Computed values

## Re2Pt2SnSb (R3m, No. 160)
PBEsol results
total magnetic moment per atom: 0.36 μB/atom

## Sr3Hf3Al2C2 (P-4m2, No. 115)
PET-OMat-S (machine-learned potential) results
atomic volume: 22.9 Å³ per atom

## CsV2P2 (I4/mmm), on the lattice of CsMn2P2
PBE results
electronic DOS in a window of about ±0.2 eV centered on the Fermi energy: 0.918 states/eV per atom

## β-HGaO2
WC results
calculated E_g^dir: 3.258 eV
expt.: HGaO2 (α, Pnma): optical gap = 5.27 eV (direct allowed transition, sol-gel dip-coated film on quartz, UV-VIS absorption)

## Al6P5As (P3m1, No. 156), (0001) in-plane biaxial strain of -1%
WC results
calculated electronic band gap: 1.05 eV

## TiBr4 (C2/c), -2.4% biaxial strain in the (001) plane
r2SCAN+D3(BJ) results
atomic volume: 28.1 Å³ per atom
expt.: unstrained TiBr4 (Pa-3): volume = 35.67 Å³/atom (diffraction)

## Ni2Ga2N (P4/mmm)
SevenNet-0 (machine-learned potential) results
ΔE_f: 0.05 eV/atom

## cotunnite (lead chloride) (Pnma, No. 62), (010) in-plane biaxial strain of +1.5%
PBE results
remark: doubtful
hole effective mass (harmonic mean over directions): 2.939 mₑ

## scandium aluminate (ScAlO3) (Cm, No. 8)
r2SCAN results
lowest zone-center optical phonon frequency (negative if imaginary): 26.20 cm-1
ε_∞ (isotropic average): 3.724
directionally averaged long-wavelength refractive index: 1.930

## AgNbOH3 (P-1)
RPBE results
calculated electronic band gap: 0.00 eV

## CuZnO2 (P3m1)
MACE-MPA-0 (machine-learned potential) results
atomic volume: 12.1 Å³ per atom

## BaPd2CS (P4mm, No. 99)
PET-MAD-S 1.6 (machine-learned potential) results
ΔE_f: -0.33 eV/atom

## TiWO4 (Cmmm, No. 65)
AM05 results
remark: doubtful: the average over energy may be far from the value at the Fermi level itself, and can even change the other way
electronic DOS in a window of about ±0.2 eV centered on the Fermi energy: 0.622 states/eV per atom

## YScIn2N4 (Cm, No. 8)
LDA results
atomic volume: 12.4 Å³ per atom

## Sn2CGe (Pmm2, No. 25)
PBE results
ΔE_f: 0.61 eV/atom

## Co4Hf4Ge7 (I4/mmm, No. 139), +1% biaxial strain parallel to (001), zero out-of-plane strain
PBE results
strain energy per atom: 3.717 meV atom⁻¹
mean in-plane normal stress in the tension-positive convention: 3.828 GPa

## CoNiSn2 (Pnnm)
PW91 results
atomic volume: 17.5 Å³ per atom

## Ga3AlO6 (R3), +3% biaxial strain in the (0001) plane, other dimensions held
LDA results
calculated E_g^dir: 2.359 eV
expt.: Al0.5Ga1.5O3 (alloy, monoclinic beta, C2/m): band gap = 5.15 eV (film, XPS energy loss onset)

## cobalt disilicide (CoSi2) (I4/mmm, No. 139)
PET-OMat-S (machine-learned potential) results
Voigt–Reuss–Hill shear modulus: 45.34 GPa
aggregate Young's modulus Y (VRH): 124.8 GPa
ΔE vs. fluorite phase: 333.4 meV atom⁻¹
VRH Poisson's ratio: 0.376
speed of sound (longitudinal, polycrystalline): 6.569 km/s
transverse elastic wave velocity in the polycrystal: 2.932 km/s
expt.: CoSi2 (Fm-3m): Young's modulus = 160 GPa

## ordered HgS0.5Se0.5 (Cc, No. 9)
LAK results
remark: doubtful: it includes the strain energy of another functional's geometry
energy relative to the Pmc21 ordering: 2.108 meV atom⁻¹

## YSc2Al3N6 (Cm, No. 8)
PBEsol results
average nearest-neighbor distance at the 6-coordinate Al site: 2.130 Å

## Au4InSn (R3, No. 146)
r2SCAN results
electronic DOS in a window of about ±0.2 eV centered on the Fermi energy: 0.300 states/eV per atom

## TaV2NbSi4 (Pmmm, No. 47), 8 GPa
PBE results
electronic DOS in a window of about ±0.2 eV centered on the Fermi energy: 0.616 states/eV per atom

## ordered AlP0.5Sb0.5 (P-4m2, No. 115), [100] axis strained uniaxially by +2.4%
PET-OMat-S (machine-learned potential) results
remark: without LO-TO splitting
maximum zone-center phonon frequency (no LO-TO splitting): 370 cm-1

## Bi (C2/m)
r2SCAN+D3(BJ) results
calculated electronic band gap: 0.00 eV
expt.: Bi (phase not stated): band gap = 0.8 eV (monolayer, planar honeycomb bonded to SiC(0001), topologically nontrivial gap)

## Bi2FeNiO6 (R3, No. 146), [0001] axis strained uniaxially by +2.25%
PBEsol results
electronic DOS in a window of about ±0.2 eV centered on the Fermi energy: 0.492 states/eV per atom
spin polarisation near the Fermi level: -97.46 %
maximum local spin moment: 1.978 μB
strain energy per atom: 1.940 meV atom⁻¹
stress along the uniaxial loading direction (positive for tension): 2.597 GPa

## Sc2Hf3C4N (R3m, No. 160)
MACE-MPA-0 (machine-learned potential) results
elastic constant C44: 141.5 GPa

## boron nitride (BN) (P-6m2, No. 187), initialized in the P-6m2 phase
LDA results
Voigt–Reuss–Hill shear modulus: 97.08 GPa
aggregate Young's modulus Y (VRH): 236.5 GPa
elastic constant C11: 907.8 GPa
elastic constant C12: 208.2 GPa
elastic constant C13: -0.26 GPa
expt.: BN (cubic (c-BN), F-43m): shear modulus = 405 GPa; BN (phase not stated): Young's modulus = 33.8 GPa (ceramic, 298 K, perpendicular to grain)

## FeCoB2 (P21/m, No. 11)
r2SCAN+rVV10 results
electronic DOS in a window of about ±0.2 eV centered on the Fermi energy: 0.469 states/eV per atom
spin polarisation near the Fermi level: -55.30 %
maximum local spin moment: 1.700 μB

## RuRhAg2 (P4/mmm)
PW91 results
calculated electronic band gap: 0.00 eV

## NaLiAu2Se2 (P4mm, No. 99)
PET-OMat-S (machine-learned potential) results
remark: without LO-TO splitting
maximum zone-center phonon frequency (no LO-TO splitting): 215 cm-1

## Sn4SSeTe2 (C2/m, No. 12)
SevenNet-0 (machine-learned potential) results
ΔE_f: -0.37 eV/atom